DFT results

| Formula | Space group | System | Functional | Result | experiment |
|---|---|---|---|---|---|
| AgAsS | Pnma | - | r2SCAN meta-GGA | average volume per atom 23.4 Å³ per atom | - |
| Mn5V4O12 | C2/c | - | r2SCAN+U | average volume per atom 11.3 Å³ per atom | - |
| ZnCu2SiTeS3 | P1 | - | DD-r2SCANH with spin-orbit coupling | DD-r²SCANH direct–fundamental gap difference E_g,dir − E_g 0.00 eV | - |
| intermetallic Y5Ru2 | C2/c | - | r2SCAN meta-GGA | enthalpy of formation -0.32 eV atom⁻¹ | formation enthalpy -191.1 kJ/mol (powder, direct synthesis calorimetry at 1473 K) |
| RbPt2Se3 (rubidium platinum selenide) | R-3m | - | r2SCAN meta-GGA | magnetic moment per atom 0.00 μB/atom | - |
| Co2CuGe2 (cobalt copper germanide) | Pmma | (211)-oriented surface | r2SCAN meta-GGA | E_surf 1.58 J/m^2 | - |
| InZr3N2 | P63/mmc | (20-21) surface | r2SCAN meta-GGA | E_surf 1.62 J/m^2 | - |
| HfTeSe4 | P2/m | - | r2SCAN+rVV10 | max. principal κ_L (300 K, BTE, r2SCAN) 5.97 W/(m K) | - |
| ZnBe3Te4 (zinc beryllium telluride) | I-42m | - | r2SCAN meta-GGA | crystal density 5.20 g/cc; ΔE vs. competing phases 10 meV atom⁻¹; cohesive energy 3.22 eV atom⁻¹ | - |
| calciotantite (Ta4CaO11) | - | - | r2SCANh | magnetic moment per atom 0.00 μB/atom | - |
| Sr2Au3As (strontium gold arsenide) | Imm2 | (120)-oriented surface | r2SCAN meta-GGA | WF 3.29 eV | - |
| LaCu3Cr4O12 | Im-3 | - | r2SCAN+U | Γ_4ph/Γ_total of heat-carrying phonons at 300 K (r2SCAN+U, BTE) 2.0 % | - |
| NiBF5 | C2/c | (100)-oriented surface | r2SCAN+U | E_surf 0.35 J/m^2 | - |
| L12 Au3Ag | - | - | r2SCAN+rVV10 | calculated E_gap 0.00 eV | - |
| Sc2Ni3B6 (scandium nickel boride) | Cmmm | - | r2SCAN meta-GGA | enthalpy of formation -0.62 eV atom⁻¹ | - |
| Ti2Si2O7 | C2/m | - | r2SCAN+DMFT at 600 K with no U on the anions, paramagnetic, at long wavelengths | long-wavelength index of refraction from dynamical mean-field theory 1.835 | - |
| orthorhombic ZnSiN2 | Pna2_1 | - | evGW0 | calculated E_gap 5.52 eV | - |
| Sc4GeS3 | I4/mmm | - | isotropic Eliashberg theory in r2SCAN | isotropic Migdal–Eliashberg critical temperature 0.0 K | - |
| SnBe2SiP4 | I-4 | - | r2SCAN meta-GGA | average volume per atom 18.2 Å³ per atom | - |
| Co3Be2B (cobalt beryllium boride) | Cmmm | - | the RPA on formation and cohesion (on r2SCAN's orbitals) | cohesive energy E_coh from ACFDT-RPA 4.36 eV atom⁻¹ | - |
| Ga2SiS | I-42d | - | Boltzmann equation in r2SCAN | Wigner coherence term as a fraction of the total lattice thermal conductivity at 300 K (r2SCAN, Boltzmann transport) 1.51 %; anisotropy factor κ_lat(max)/κ_lat(min) at T = 300 K from the BTE with the r2SCAN meta-GGA 1.04; r2SCAN BTE phonon thermal conductivity κ_ph in the direction of poorest heat conduction at 300 K 12.84 W/(m K); average phonon broadening relative to mode frequency at 300 K from the BTE with the r2SCAN functional 1.45 %; Tr(κ_L)/3 (r2SCAN, T = 300 K) 13.02 W/(m K) | - |
| intermetallic Sc2Mg3 | I4/mmm | - | r2SCAN+rVV10 | enthalpy of formation -0.03 eV atom⁻¹ | - |
| Ca4Fe9O17 (calcium iron oxide) | C2 | - | r2SCAN+rVV10 | average volume per atom 11.5 Å³ per atom | - |
| SrLa2Te3 (strontium lanthanum telluride) | P-3m1 | - | the bands' velocities (r2SCAN, with PBEsol's spin-orbit correction) | plasma frequency (r2SCAN, with any SOC correction) 2.56 eV | - |